Simulation summary

formula & symmetry & system & theory & remark & result & expt. \\
\hline
PtTeCl$_2$ & P$\bar{1}$ & nanosheet, 4 ML & r²SCAN+rVV10 & doubtful & directional harmonic mean hole mass ⟨1/m$_h$*⟩⁻¹ 1.893 mₑ & - \\
SrIrCoB$_2$ & I$\bar{4}$m2 & (100)-oriented surface, 7.5 Å thick film & DFT (LDA) & - & work function 4.30 eV & - \\
SrSbO$_3$ & C2/m & - & PBEsol+D3 & doubtful & directional harmonic mean hole mass ⟨1/m$_h$*⟩⁻¹ 0.880 mₑ & - \\
La$_4$Si$_2$Sb & I$\bar{4}$2d & bismuth incorporated on the silicon sublattice (Bi$_\text{Si}$), substituted fraction x = 1/8 & SevenNet-0 (machine-learned potential) & - & substitution energy -0.76 eV & - \\
WSTe & Imm2 & - & HISS & - & average electron effective mass 0.45 mₑ & - \\
Ti$_4$Ru$_2$NiAl$_9$ & P4mm & neutral titanium-site vacancy (V$_\text{Ti}$) (site 4 of 4), 32-atom supercell, elemental reference states & PET-MAD-S 1.6 (machine-learned potential) & - & formation energy E$_f$ 2.11 eV & - \\
PdAu$_4$Ag$_4$ & I4/mmm & (001)-oriented surface, 4.0 Å thick film & optPBE-vdW & - & work function 5.12 eV & - \\
MgRh2Zn2 & P4/mbm & (100) surface, 13.8 Å film & MS-PBEl & - & computed band gap E$_g$ 0.00 eV & - \\
TiTaCu & P4/nmm & (100)-oriented surface, 8.0 Å thick film & DFT (r2SCAN) & - & surface formation energy 2.34 J m⁻² & - \\
Hf$_3$ZrC$_3$N & Cm & - & DFT-PBEsol & doubtful: it relaxed to a cell whose proportions differ from the given one's by over 8% & electronic density of states near the Fermi level (within about 0.4 eV) 0.173 states/eV per atom & - \\
SrCa2Pt9 & R-3m & Zr substituting for Sr, 1 in 4 & DFT (r2SCAN) & - & electronic density of states near the Fermi level (within about 0.4 eV) 0.573 states/eV per atom & - \\
YMnFeSi$_2$ & I$\bar{4}$m2 & (100)-oriented surface, 3.8 Å thick film & DFT-PBEsol & - & net magnetization 0.87 μ_B/atom & - \\
MgRh$_4$Ge$_6$ & I$\bar{4}$2m & - & DFT (r2SCAN) & - & unit cell dimension a 6.437 angstrom; lattice parameter c 9.055 angstrom; calculated density 7.717 g/cm³; average nearest-neighbour interatomic distance 2.451 angstrom; closest atom–atom distance 2.392 angstrom & - \\
Mg2RhBiO6 & R3 & Pt substituting for Rh, 1 in 4 & DFT-PBEsol & - & electronic density of states near the Fermi level (within about 0.4 eV) 0.270 states/eV per atom & - \\
CuAgZnSiS$_4$ & Pc & - & DFT (LDA) & doubtful: it includes the strain energy of another functional's geometry & enthalpy of formation -0.59 eV atom⁻¹ & - \\
SrZrP$_2$O$_8$ & P$\bar{1}$ & sulfur incorporated on the oxygen sublattice (S$_\text{O}$) (site 7 of 8), substituted fraction x = 1/32 & hybrid DFT (HSE06) & - & computed max. energy gap near E$_F$ 4.961 eV; computed E$_{gap}$ (HOMO-LUMO) 4.961 eV & - \\
Hf$_5$Fe$_4$Cu & P4/mmm & (101)-oriented surface, 9.1 Å thick film & DFT-PBEsol & - & surface formation energy 2.80 J m⁻² & - \\
TiNb$_2$Ga$_4$ & I4/mmm & neutral gallium-site vacancy (V$_\text{Ga}$), supercell size: 28 atoms & hybrid DFT (HSE06) & - & electronic density of states near the Fermi level (within about 0.4 eV) 0.375 states/eV per atom & - \\
TiPt$_3$Si$_6$ & P3m1 & (11$\bar{2}$0)-oriented surface, 5.7 Å thick film & v2-sregTM & - & work function 4.65 eV & - \\
Sr$_2$LaTaO$_6$ & C2/m & - & SCAN & - & directional harmonic mean hole mass ⟨1/m$_h$*⟩⁻¹ 3.304 mₑ & - \\
Ca$_9$Bi$_3$N$_2$ & P$\bar{3}$m1 & neutral carbon at an interstitial site (C$_\text{i}$), supercell size: 28 atoms & r²SCAN+SOC & - & electronic density of states near the Fermi level (within about 0.4 eV) 0.079 states/eV per atom & - \\
AlB2-type TaB2 & P6/mmm & - & DFT-PBEsol & - & V/N 9.1 A^3/atom & volume = 8.90 Å³/atom (diffraction) \\
ordered Hf$_{0.5}$Zr$_{0.5}$Cu$_3$ & R$\bar{3}$ & - & DFT-PBEsol & - & enthalpy of formation -0.11 eV atom⁻¹ & - \\
TaW$_6$ & I4/mmm & (001)-oriented surface, 11.1 Å thick film & DFT (r2SCAN) & - & average nearest-neighbour interatomic distance 2.701 angstrom; slab thickness between the outermost nuclei 9.268 angstrom; closest atom–atom distance 2.650 angstrom & - \\